Computed values

We ran DFT-PBEsol on a neutral vacancy on the F sublattice (V<sub>F</sub>) in rhombohedral AgPtF<sub>6</sub> (space group R-3, rhombohedral) (32-atom supercell, referenced to the pure elements) and found that its formation enthalpy is 2.8 eV.

We ran B3PW91 on substitutional In on the Ga site (In<sub>Ga</sub>) (site 3 of 6) in rhombohedral AlGa<sub>6</sub>P<sub>6</sub>As (space group R3m, rhombohedral) (substitution level 1/18) and found that its calculated largest energy gap near the Fermi level is 2.456 eV and its calculated occupied-unoccupied gap is 2.456 eV.

We ran hybrid DFT (HSE06) on substitutional W on the Nb site (W<sub>Nb</sub>) (site 3 of 5) in monoclinic Nb<sub>2</sub>AsP (space group C2, monoclinic) (substitution level 1/16) (remark: doubtful) and found that its calculated occupied-unoccupied gap is 0.000 eV.

When tetragonal TiCs<sub>2</sub>ClBr<sub>5</sub>(100) surface (space group I4mm, tetragonal) (thickness t = 14.9 Å) is calculated with hybrid DFT (HSE06), the electron affinity is 4.3 eV.

When triclinic W<sub>2</sub>Si<sub>10</sub>C<sub>11</sub>N (space group P1, triclinic) is calculated with r2SCAN-L, the density of states within about 0.4 eV of the Fermi energy is 0.410 states/eV per atom.

When Ti substituting for Y in Y2HfP3 (space group P-3m1) (1 in 8) is calculated with MS-B86bl (remark: doubtful: it includes the strain energy of another functional's geometry), the ΔE<sub>sub</sub> is 2.0 eV.

When substitutional Ag on the Mo site (Ag<sub>Mo</sub>) in orthorhombic MoP<sub>2</sub> (space group Cmc2<sub>1</sub>, orthorhombic) (8.33% Ag-doped) is calculated with DFT (r2SCAN), the lattice parameter along the a axis is 3.165 Å, the cell length b is 11.28 Å, the length of lattice vector c is 5.035 Å, the ⟨d<sub>NN</sub>⟩ (dopant site, 7-fold coordination) is 2.609 Å and the ΔV/V (per-atom volumes) is 1.546 %.

We ran DFT (r2SCAN) on Ni substituting for Li (site 1 of 2) in Li2PbF6 (space group R3) (1 in 8) and found that its lattice parameter along the a axis is 5.316 Å, its length of lattice vector c is 13.82 Å, its ⟨d<sub>NN</sub>⟩ (dopant site, 6-fold coordination) is 1.991 Å and its ΔV/V (per-atom volumes) is 1.532 %.

We ran DFT (r2SCAN) on substitutional Bi on the P site (Bi<sub>P</sub>) (next to 6 Nb) in triclinic Nb<sub>5</sub>Ta<sub>3</sub>As<sub>3</sub>P<sub>5</sub> (space group P1, triclinic) (substitution level 1/10) and found that its lattice parameter along the a axis is 3.427 Å, its cell length b is 6.283 Å, its length of lattice vector c is 13.34 Å, its ⟨d<sub>NN</sub>⟩ (dopant site, 6-fold coordination) is 2.728 Å and its ΔV/V (per-atom volumes) is 2.510 %.

We ran SevenNet-l3i5 (machine-learned potential) on tetragonal Cu<sub>2</sub>AgPSe<sub>4</sub> (space group I-42m, tetragonal) (remark: without LO-TO splitting) and found that its top zone-centre optical mode is 324 cm^-1.

When NbLaNaKO5 (P4/nmm) is measured, the volume is 15.55 Å³/atom (diffraction). We ran hybrid DFT (HSE06) on tetragonal NbLaNaKO<sub>5</sub> (space group P4/nmm, tetragonal) and found that its cell volume per atom is 15 Å³ per atom.

When triclinic Nb<sub>2</sub>CuO<sub>6</sub>(100) surface (space group P-1, triclinic) (thickness t = 14.6 Å) is calculated with hybrid DFT (HSE06) (remark: not the ground state), the largest on-site spin moment is 0.771 Bohr magnetons.

When orthorhombic TiHfSi<sub>2</sub>O<sub>8</sub>(010) surface (space group Immm, orthorhombic) (thickness t = 9.4 Å) is calculated with DFT (LDA), the VBM depth below vacuum is 7.7 eV.

When monoclinic RuMgO<sub>4</sub> (space group P2<sub>1</sub>/c, monoclinic) is calculated with DFT (r2SCAN), the lattice parameter along the a axis is 5.589 Å, the cell length b is 4.525 Å, the length of lattice vector c is 5.494 Å, the density is 4.966 g cm⁻³, the mean nearest-neighbor separation is 1.897 Å and the β angle of the conventional unit cell is 114.3 deg.

When tetragonal Ru<sub>4</sub>NbY<sub>3</sub> (space group P4/mmm, tetragonal) is calculated with HISS, the calculated band gap is 0.0 eV.

When monoclinic TiZr<sub>3</sub>Se<sub>2</sub>Te<sub>6</sub> (space group P2/m, monoclinic) is calculated with r2SCAN+D3(BJ), the density of states within about 0.4 eV of the Fermi energy is 0.293 states/eV per atom.